DFT results

formula & space group & system & functional & remark & result & measured \\
\hline
BaSbCl & #9 & - & SevenNet-0+D3(BJ) (machine-learned potential) & doubtful: it relaxed to a cell whose proportions differ from the given one's by over 8%; without LO-TO splitting & highest phonon wavenumber at q = 0 (without LO–TO splitting) 174 cm-1 & - \\
Ta$_{5}$NbC$_{6}$ & #47 & biaxially strained by -1.5% in the (001) plane & PBE & - & volume per atom 11 Å³ per atom & - \\
Pb$_{2}$HfTiO$_{6}$ & #225 & - & MACE-MPA-0 (machine-learned potential) & - & Hill-averaged shear modulus G$_{H}$ 42.22 GPa; aggregate Young's modulus Y (VRH) 117.2 GPa; C11 294.5 GPa; C12 112.9 GPa; C44 23.84 GPa; Poisson's ratio (Voigt–Reuss–Hill average) 0.387 & - \\
Li$_{2}$IrIn & #216 & - & PET-OMAD-S (machine-learned potential) & - & wavenumber of the lowest-lying optical phonon at the Brillouin zone centre (negative if imaginary) 151.1 cm-1 & - \\
cubic RuTe$_{2}$ & - & at 6 gigapascals & r2SCAN & - & volume per atom 21 Å³ per atom & RuTe2 (Pa-3) at ambient pressure: volume 21.75 Å³/atom (diffraction) \\
MgZn$_{2}$O$_{3}$ & #12 & - & PBE0@PBE & - & calculated E$_{g}$ 4.3 eV & MgZn2O3 (alloy, P63mc): band gap 3.99 eV (film, optical transmission) \\
WTiO$_{4}$ & #44 & biaxially strained by +1.2% in the (001) plane & PBEsol & - & unit-cell parameter a 4.045 Å; unit-cell parameter b 6.624 Å; cell parameter along the c axis 7.182 Å; ρ 5.104 g/cm3; mean NN distance 1.870 Å; shortest bond length from W to its first coordination sphere 1.831 Å & - \\
MoSnS$_{2}$Te$_{2}$ & #44 & - & PBEsol & - & formation enthalpy -0.3 eV per atom & - \\
Au$_{2}$O$_{3}$ & #43 & uniaxial [001] strain of +1.6% & PBEsol & - & directionally averaged hole effective mass (harmonic mean) 2.091 m_e; E(ε) − E(0) 0.302 meV atom⁻¹; stress along the uniaxial loading direction (positive for tension) 0.697 GPa & - \\
GdIr$_{2}$P$_{2}$ & #154 & - & PBE+U & - & volume per atom 18 Å³ per atom & - \\
nitratine (NaNO$_{3}$) & - & at 2 gigapascals & PBEsol & - & wavenumber of the lowest-lying optical phonon at the Brillouin zone centre (negative if imaginary) 51.74 cm-1 & - \\
MgCd$_{5}$S$_{6}$ & #8 & - & PET-OMat-S (machine-learned potential) & - & volume per atom 26 Å³ per atom & - \\
InB3P2Sb2 & R3m & - & HSEsol & doubtful: the step to a band edge, which was taken from another method's bands, may not hold here & calculated direct band gap 0.722 eV & - \\
Sn$_{2}$Ge$_{2}$SeS$_{2}$Te & #6 & uniaxial [001] strain of -1.6% & PBE0@PBE & doubtful: the k-points may have missed a band edge, or a crossing of bands & calculated direct band gap 1.582 eV & - \\
LaB$_{6}$ & #221 & at 2 gigapascals & r2SCAN & - & wavenumber of the lowest-lying optical phonon at the Brillouin zone centre (negative if imaginary) 195.7 cm-1 & - \\
Pb$_{2}$FeNbO$_{6}$ & #25 & treated as non-magnetic & PBEsol & - & relative energy vs. the run started from ferromagnetic order 574.7 meV per Fe atom & - \\
HfZr$_{2}$WC$_{4}$ & #8 & - & TPSS & - & calculated E$_{g}$ 0.0 eV & - \\
NdLaCrGa$_{6}$ & #216 & - & r2SCAN & - & magnetic moment per atom 0.6 Bohr magnetons per atom & - \\
ordered In$_{0.5}$Al$_{0.5}$N & #156 & - & PBE & - & volume per atom 13 Å³ per atom & - \\
BaSrZr2O6 & P4/mmm & -1.5% biaxial strain in the (001) plane & rigid-ion Morse (force field) & - & E(ε) − E(0) 9.476 meV atom⁻¹; average in-plane normal stress (+ tensile, − compressive) -7.229 GPa & - \\
CaPbTi$_{2}$O$_{6}$ & #123 & - & PBE & - & volume per atom 12 Å³ per atom & - \\
Ga$_{4}$Al$_{4}$P$_{3}$As$_{5}$ & #6 & - & HSE06@PBE & - & calculated E$_{g}$ 1.9 eV & - \\
SnSi3C4 & P-43m & +0.8% uniaxial strain along [111] & LDA & - & unit-cell parameter a 4.501 Å; ρ 4.573 g/cm3; mean NN distance 1.927 Å; shortest bond length from Sn to its first coordination sphere 2.091 Å; d$_{max}$ from Sn to its first coordination shell 2.097 Å; average lateral strain -0.106 % & - \\
Ag$_{3}$Sb & #221 & - & PBE & - & electronic DOS in a window of about ±0.2 eV centered on the Fermi energy 0.295 states/eV per atom & - \\
SrCaTa2O6 & P4/mmm & at 8 GPa & LDA & doubtful & electronic DOS in a window of about ±0.2 eV centered on the Fermi energy 0.219 states/eV per atom & - \\
Sc$_{4}$YN$_{5}$ & #166 & - & PBEsol & - & volume per atom 12 Å³ per atom & - \\
TiNbRu2 & Fm-3m & at 15 GPa & PBEsol & - & average Fermi velocity 3.702 10⁵ m/s & - \\
PbHgTe$_{2}$ & #166 & at 2 gigapascals & r2SCAN & - & unit-cell parameter a 4.424 Å; cell parameter along the c axis 21.39 Å; ρ 9.112 g/cm3; mean NN distance 3.085 Å; shortest bond length from Hg to its first coordination sphere 3.054 Å; d$_{max}$ from Hg to its first coordination shell 3.054 Å & - \\
W$_{3}$MoSSe$_{7}$ & #156 & - & LDA & - & calculated E$_{g}$ 0.7 eV & - \\
ordered Hf$_{0.75}$Zr$_{0.25}$O$_{2}$ & #111 & biaxially strained by +1% in the (001) plane & PBEsol & doubtful & directionally averaged hole effective mass (harmonic mean) 1.524 m_e & - \\
ZrNi3 & Pm-3m & - & PBEsol & - & formation enthalpy -0.5 eV per atom & - \\
KYSn$_{2}$O$_{6}$ & #225 & - & r2SCAN & - & ρ 5.866 g/cm3; mean NN distance 2.180 Å; unit-cell parameter a 8.054 Å; min. NN distance for Sn 2.014 Å & - \\